When the hafnium zirconium titanium oxide HfZrTiO<sub>6</sub> (P3m1) is calculated with PBEsol+U, the electron effective mass is 1.78 m0.

When AlGa3N4 (Cm) (+4.5% shear strain between [001] and [010]) is calculated with PBE0@PBE, the computed band gap E<sub>g</sub> is 4.44 eV. Measurements on AlGa3N4 (alloy, P63mc) find a band gap of 3.95 eV (film, 106 nm, 300 K, spectroscopic ellipsometry).